## tetragonal CSe2Ti2 (#139)
rVV10 results
remark: without LO-TO splitting
top zone-centre optical mode: 512 cm^-1

## KPtS6I (P312), -1.5% biaxial strain in the (10-10) plane
DFT (PBEsol) results
E_strain: 1.445 meV/atom
avg. in-plane stress (+ = tension): -0.498 GPa

## GaAs (gallium arsenide), +2.4% biaxial strain in the (110) plane
DFT (PBE) results
V/N: 24.6 Å3/atom
measured: unstrained GaAs (F-43m): volume 22.59 Å³/atom (diffraction)

## trigonal BaO9Sr2Ti3 (#164)
DFT (PBEsol) results
formation energy from the elements: -3.24 eV atom⁻¹

## CuVS2 (P-3m1)
DFT (PBE) results
remark: not the ground state
magnetic moment: 0.50 μ_B/atom

## CdTe (P63/mmc)
DFT (PBEsol) results
mass density: 7.265 g/cm³
average nearest-neighbor distance: 3.016 Å
unit-cell parameter a: 4.241 Å
c lattice constant: 7.044 Å
mean distance between the tellurium site and the 6 closest atoms: 3.016 Å
measured: CdTe (cubic, F-43m): density 5.87 g/cm³ (300 K)

## tetragonal AgCo2Ni (#139)
EAM (force field) results
elastic constant C44: 65.10 GPa
Poisson's ratio (Voigt–Reuss–Hill average): 0.371

## rhombohedral CuO2Zn (#160)
MACE-MPA-0 (machine-learned potential) results
frequency of the lowest Γ-point optical mode (negative values denote imaginary frequencies): 69.00 cm^-1

## ZrSeTe (P-6m2), +1% uniaxial strain along [11-20]
PBE+D3(BJ) results
remark: doubtful
mean density of states in a window of roughly ±0.2 eV centred on E_F: 0.407 states/eV per atom

## orthorhombic AlKO6Ru2 (#44), +1% biaxial strain in the (001) plane
DFT (PBEsol) results
remark: doubtful: the average over energy may be far from the value at the Fermi level itself, and can even change the other way
mean density of states in a window of roughly ±0.2 eV centred on E_F: 0.657 states/eV per atom

## monoclinic Mo2RhRu3W2 (#6), -2.4% uniaxial strain along [100]
r2SCAN meta-GGA results
theoretical electronic band gap: 0.00 eV

## ThOs2B2 (Fddd), +1% biaxial strain in the (010) plane
r2SCAN meta-GGA results
remark: without LO-TO splitting
top zone-centre optical mode: 778 cm^-1

## CuGaSiO4 (I212121), at 3 GPa
HSE03 results
theoretical electronic band gap: 1.90 eV

## Ni5Ge3 (C2/c), -3% biaxial strain in the (100) plane
DFT (PBEsol) results
longest center-to-vertex distance in the Ge coordination polyhedron: 2.598 Å
strain perpendicular to the (100) plane: 3.209 %

## tetragonal MgO4SnZn2 (#111), -0.8% uniaxial strain along [001]
DFT (PBE) results
theoretical smallest valence-to-conduction band gap at the same k-point: 0.991 eV

## orthorhombic ClIn2Sb (#31), -2% uniaxial strain along [010]
DFT (PBEsol) results
frequency of the lowest Γ-point optical mode (negative values denote imaginary frequencies): 13.77 cm^-1